At the PBEsol level, NpSi (space group #63) shows a cell volume per atom of 17.2 Å³ per atom. In the lab, NpSi (Pnma) shows a volume of 21.18 Å³/atom (diffraction).

According to r2SCAN, PtCoO2 (space group #166) has a length of lattice vector a of 2.821 Å and a cell length c of 17.80 Å. When PtCoO2 (R-3m) is measured, a = 2.823, c = 17.808 Å (delafossite, hexagonal setting, powder XRD).

At the r2SCAN+rVV10 level, the (110) surface of Zr5In3 (space group Fmmm) (12.7 Å film) shows an electron work function of 4.22 eV.

According to r2SCAN, neutral Sn_i in ordered Sn0.6Ge0.4 (space group #119) (30-atom supercell, Sn-rich conditions) has a formation enthalpy of 2.75 eV.

According to PET-OMat-S (machine-learned potential), Co3Ni8 (space group #12) has a cell volume per atom of 10.8 Å³ per atom.

At the MACE-MPA-0 (machine-learned potential) level, WMnFeAl (space group #216) shows a G_VRH of 86.79 GPa, a Young's modulus E in the Hill approximation of 229.8 GPa, a C11 of 300.2 GPa, a C12 of 176.6 GPa, a C44 of 109.0 GPa and a Hill-averaged Poisson ratio of 0.324.

At the HSE06 level, InAs (space group P42/mnm) shows a calculated band gap Eg of 0.48 eV. As measured, InAs (F-43m) has a band gap of 0.35 eV (298 K).

According to HISS, Pd3Cu3Sn2 (space group #47) has an average DOS within approximately ±0.4 eV of the Fermi level of 0.300 states/eV per atom.

According to r2SCAN, Si substituting for P (site 1 of 2) in In4P2AsSb (space group I-4) (1 in 10) has a length of lattice vector a of 6.130 Å, a cell length c of 12.20 Å, a mean distance between the dopant and its 4 nearest neighbours of 2.562 Å and a relative change in volume per atom of 0.328 %.

According to MACE-MPA-0 (machine-learned potential), La2InGe (space group Amm2) has an E_f of -0.67 eV atom⁻¹.

At the r2SCAN+SOC level, ZrNbPd12Sb2 (space group I4/mmm) (remark: doubtful: it includes the strain energy of another functional's geometry) shows an alloy formation enthalpy from the P4/mmm parent compounds ZrPd6Sb and NbPd6Sb of -1.335 meV/atom.

According to SevenNet-l3i5 (machine-learned potential), the (100) facet of Cu2InSn (space group #59) (4.1 Å thick layer) has a surface formation energy of 0.73 J/m².

At the HSE06 level, neutral v_Sr in Sr2PAt (space group #166) (28 atoms per supercell) shows a calculated widest band gap in the vicinity of the Fermi level of 1.320 eV, a calculated ε(lowest unoccupied) − ε(highest occupied) of 0.710 eV, a cell spin magnetic moment of 2 μ_B and a maximum site-projected spin moment of 0.234 μ_B.

At the HSE06 level, Si_Ga (site 5 of 5) in InGa5As4Sb2 (space group #156) (1 of 15 replaced) shows a calculated ε(lowest unoccupied) − ε(highest occupied) of 0.000 eV.

According to PBEsol, the (101) surface of MnRu5Ga4 (space group P4/mmm) (11.7 Å film) has a net magnetic moment μ of 0.25 Bohr magnetons per atom.

According to LDA, the (11-20) surface of Al2PAs (space group R-3m) (5.4 Å film) has a calculated band gap Eg of 0.00 eV.